DFT results

| Compound | Space group | System | Functional | Remark | Result | experiment |
|---|---|---|---|---|---|---|
| ZrAuSb | Pnma | - | LDA | doubtful: it includes the strain energy of another functional's geometry | E$_f$ -0.43 eV/atom | - |
| CoNiAl$_6$ | P-6m2 | - | MACE-MPA-0 (machine-learned potential) | - | minimum optical phonon frequency ω$_{min}$ at the Γ point (imaginary modes negative) 103.1 1/cm | - |
| Ti$_3$SiB | Cmcm | on the lattice of Ti3SiC | SevenNet-l3i5 (machine-learned potential) | - | Hill shear modulus 51.52 GPa; VRH-averaged elastic modulus E 139.2 GPa; isotropic Poisson ratio (VRH) 0.351; longitudinal sound velocity v$_l$ (polycrystalline) 7.101 km s⁻¹; aggregate shear-wave velocity V$_S$ 3.401 km s⁻¹; Debye temperature (elastic) 476.9 K | - |
| Y$_3$Co$_2$Sn$_3$ | C2/m | - | r²SCAN | - | density of states within about 0.2 eV of the Fermi energy 0.594 states/eV per atom | - |
| BaPbTiNbO$_6$ | I4/mmm | at 3 GPa | vdW-DF3-opt2 | - | calculated bandgap 0.00 eV | - |
| MnPt$_6$In | P4/mmm | - | PBEsol+DMFT | - | maximum long-time d-shell magnetic moment in the paramagnetic phase 3.878 Bohr magnetons; largest instantaneous d-electron local moment 3.994 Bohr magnetons | - |
| ordered PtS$_{0.75}$Se$_{0.25}$Te | P3m1 | - | r²SCAN | doubtful | density of states within about 0.4 eV of the Fermi energy 0.500 states/eV per atom | - |
| VAu2 | Cmcm | - | LDA | - | magnetic moment 0.00 μB per atom | - |
| Ag4Cu5Al3 | P3m1 | - | HISS+SOC | - | calculated bandgap 0.00 eV | - |
| Ca2PdAu3Ga2 | P3m1 | - | GGA-PBEsol | - | V/N 19.7 Å^3/atom | - |
| Ca$_2$MoO$_4$ | I4/mmm | - | r²SCAN | - | density of states within about 0.2 eV of the Fermi energy 0.339 states/eV per atom | - |
| NiGe$_2$ | I4/mmm | - | r²SCAN | - | E$_f$ 0.27 eV/atom | - |
| V$_4$Co$_5$Sb$_5$ | I-4 | +1% biaxial strain in the (100) plane | HSE06 | - | calculated bandgap 1.31 eV | - |
| CdPbSeTe | P4/nmm | at 2 GPa | MACE-MPA-0 (machine-learned potential) | - | V/N 29.1 Å^3/atom | - |
| LuInCr$_2$O$_8$ | P-3m1 | - | optB88-vdW | - | E$_f$ -2.43 eV/atom | - |
| PbZn$_4$S$_5$ | I-4m2 | - | MS0 | - | E$_f$ -0.67 eV/atom | - |
| TiSn3SSe7 | P3m1 | at 2 GPa | AM05 | - | calculated bandgap 0.00 eV | - |
| V$_4$Mo$_3$Ir$_2$ | P-3m1 | at 8 GPa | GGA-PBEsol | - | density of states within about 0.2 eV of the Fermi energy 0.947 states/eV per atom | - |
| ZrO2 | R-3m | - | HSE06+D3(BJ) | - | calculated direct gap E$_g$,dir 5.727 eV | ZrO2 (monoclinic, P21/c): smallest direct gap = 5.3 eV (electron energy loss spectroscopy) |
| InSbTe$_3$ | Cmc2$_1$ | - | SevenNet-l3i5+D3(BJ) (machine-learned potential) | - | E$_f$ -0.19 eV/atom | - |
| Mo$_2$Ru$_3$ | P3m1 | +0.75% uniaxial strain along [0001] | r²SCAN | - | average lateral strain -0.189 % | - |
| Y$_2$Pd$_5$Si$_2$ | P4/mmm | - | vdW-DF-cx | - | E$_f$ -0.98 eV/atom | - |
| TaCo$_2$ | Fd-3m | +1.5% biaxial strain in the (001) plane, other dimensions held | HSE06 | - | density of states within about 0.2 eV of the Fermi energy 0.661 states/eV per atom; DOS spin polarization near E$_F$ -13.90 %; max. atomic spin moment m$_s$ 2.042 Bohr magnetons | - |
| CoCu$_{11}$ | C2/m | +3% biaxial strain in the (010) plane | MEAM (force field) | - | V/N 12.2 Å^3/atom | - |
| Cu$_2$ZnSnS$_4$ | Pmc2$_1$ | - | HSE06 | - | calculated bandgap 0.82 eV | - |
| ordered Mg$_{0.25}$Zn$_{0.75}$Se | C2/m | - | GGA-PBEsol | - | E$_f$ -0.61 eV/atom | - |
| Pd$_3$In | Pm-3m | - | PET-OMAD-S (machine-learned potential) | - | V/N 15.6 Å^3/atom | - |
| Fe2S3N | Pm | - | r2SCAN+rVV10 | - | density of states within about 0.4 eV of the Fermi energy 0.213 states/eV per atom; DOS spin polarization near E$_F$ -13.67 %; max. atomic spin moment m$_s$ 1.096 Bohr magnetons | - |
| PbSnO$_3$ | I4/mcm | +0.75% biaxial strain in the (001) plane | r²SCAN | - | V/N 13.6 Å^3/atom | unstrained PbSnO3 (Fd-3m): volume = 15.39 Å³/atom (diffraction) |
| Ba$_6$MgCu | I4/mmm | - | HSE06 | - | elastic stiffness coefficient c$_{33}$ 18.07 GPa; elastic stiffness coefficient c$_{44}$ 8.38 GPa; isotropic Poisson ratio (VRH) 0.214; longitudinal sound velocity v$_l$ (polycrystalline) 2.409 km s⁻¹; aggregate shear-wave velocity V$_S$ 1.453 km s⁻¹; Debye temperature (elastic) 128.0 K | - |
| ordered Si$_{0.5}$Ge$_{0.5}$O$_2$ | I-4 | +5.4% shear strain between [100] and [001] | HSE06 | - | average nearest-neighbor distance 1.636 angstrom; shortest Ge nearest-neighbour distance 1.728 angstrom; longest Ge–neighbour distance in the first coordination sphere 1.730 angstrom | - |
| Ag$_2$ZnSiSe$_2$Te$_2$ | C2 | - | GGA-PBEsol | - | Debye temperature (elastic) 194.7 K | - |